Computed values

Within r²SCAN, Si_V (12-fold site) in vanadium selenide V5Se4 (I4/m, tetragonal) (10% Si-doped) is found to have a density of electronic states g(E) within roughly 0.4 eV on either side of the Fermi level of 0.528 states/eV per atom.
Ga3Al2PAs4 (Cm, monoclinic) was studied in PET-MAD-S 1.6 (machine-learned potential) (remark: without LO-TO splitting), where its top zone-centre optical mode equals 413 cm⁻¹.
Within HSE, the (100) surface of SrIrBN (P4/nmm) (13.1 Å film) (remark: doubtful: it includes the strain energy of another functional's geometry) is found to have a surface energy γ of 1.51 J m⁻².
Within r²SCAN, RbCdInIBr5 (P1, triclinic) is found to have a mass density of 4.051 g/cm^3, a mean distance to the closest neighbouring atom of 2.815 Å, a unit cell dimension a of 7.009 Å, a lattice constant b of 7.195 Å, a c-axis lattice parameter of 7.938 Å and a mean nearest-neighbour (NN) distance of bromine for a coordination number of 2 of 2.751 Å.
Within SevenNet-l3i5 (machine-learned potential), Cd_Ga (site 5 of 6) in InGa6As6Sb (Cm, monoclinic) (substituted fraction x = 1/18) is found to have an energy of substitution of 0.43 eV.
Within revTPSS, the (100) surface of Rb2PdSe2 (Immm) (7.6 Å film) (remark: doubtful: it includes the strain energy of another functional's geometry) is found to have a surface energy γ of 0.60 J m⁻².
Measurements on Zr5AlSn3 (P63/mcm) find a = 8.655, c = 5.871 Å. Within r²SCAN, intermetallic Zr5AlSn3 (P6_3/mcm, hexagonal) is found to have a unit cell dimension a of 8.713 Å and a c-axis lattice parameter of 5.893 Å.
Within r²SCAN, neutral H_i in Zr5C3N2 (R-3m, rhombohedral) (40-atom supercell) is found to have a largest atomic shift in the host crystal of 0.099 Å.
Within DFT-LDA, the (001) surface of SnZnO2 (P-1) (13.3 Å film) (remark: doubtful: it includes the strain energy of another functional's geometry) is found to have a surface energy γ of 0.44 J m⁻².
Within GGA-PBEsol, a (100) slab of intermetallic Ce2Pd2Cd (thickness t ≈ 12 Å) is found to have a magnetic moment per atom of 0.28 μ_B/atom.
In3Ga5P4As4 (Cm) was studied in HSE, where its electron band mass equals 0.09 m_0.
the lithium silver chloride LiAg3Cl4 (I-42m, tetragonal) was studied in MACE-MPA-0+D3(BJ) (machine-learned potential), where its Voigt–Reuss–Hill shear modulus equals 1.27 GPa, its modulus of elasticity (Hill average) equals 3.76 GPa, its second-order elastic constant C11 equals 33.66 GPa, its second-order elastic constant C12 equals 33.07 GPa, its second-order elastic constant C13 equals 30.97 GPa and its second-order elastic constant C33 equals 32.59 GPa.
intermetallic NbPt2(100) surface (Immm, orthorhombic) (4.2 Å slab) was studied in PET-MAD-S 1.6 (machine-learned potential), where its surface energy γ equals 2.48 J m⁻².
Within vdW-DF2, Y_Ba (4-fold site) in intermetallic Ba5SrMg4 (P4/mmm, tetragonal) (substituted fraction x = 1/20) (remark: doubtful: it includes the strain energy of another functional's geometry) is found to have an energy of substitution of 0.67 eV.
Within HSE, neutral V_Hf (9-fold site) in hafnium tantalum molybdenum silicide Hf2TaMoSi2 (Pmn2_1, orthorhombic) (24-atom supercell, elemental reference states) (remark: doubtful: it includes the strain energy of another functional's geometry) is found to have a formation enthalpy of 5.50 eV.
Within HSE03, the (100) surface of InAlTe3 (P21/c) (12.4 Å film) is found to have a theoretical minimum direct band gap of 1.493 eV.
Within MS-B86bl, a (100)-oriented surface of hafnium molybdenum nitride HfMoN (P4/nmm, tetragonal) (9.5 Å slab) is found to have a density of electronic states g(E) within roughly 0.2 eV on either side of the Fermi level of 0.575 states/eV per atom.
Co_Mn in manganese iron nitride MnFe3N4 (I-42m, tetragonal) (substituted fraction x = 1/4) was studied in PBEsol+DMFT, where its maximum long-time d-shell magnetic moment in the paramagnetic phase equals 0.975 Bohr magnetons and its largest unscreened (instantaneous) d-shell local moment equals 2.151 Bohr magnetons.
the scandium copper silicide ScCu2Si2 (I4/mmm, tetragonal) was studied in DFT-LDA, where its density of electronic states g(E) within roughly 0.4 eV on either side of the Fermi level equals 0.253 states/eV per atom.
La4PdPSeS (P2/m, monoclinic) was studied in BLYP, where its density of electronic states g(E) within roughly 0.4 eV on either side of the Fermi level equals 0.763 states/eV per atom.
Within rev-vdW-DF2, a neutral Y-on-Al antisite (5-fold site) in Y2PdAuAl4 (Amm2) (32-atom cell, from the pure elements) (remark: doubtful: it includes the strain energy of another functional's geometry) is found to have a formation enthalpy of 1.61 eV.
In substituting for W (6-fold site) in a sheet of WSTe (1 in 12) was studied in GGA-PBEsol, where its electron work function equals 4.75 eV.
Pb_W (site 2 of 2) in gamma-WO3 (substituted fraction x = 1/8) was studied in vdW-DF-cx (remark: doubtful: it includes the strain energy of another functional's geometry), where its energy of substitution equals 9.93 eV.
intermetallic Ta2Ru5Rh (Amm2, orthorhombic) was studied in r²SCAN, where its mean nearest-neighbour (NN) distance of ruthenium for a coordination number of 12 equals 2.738 Å.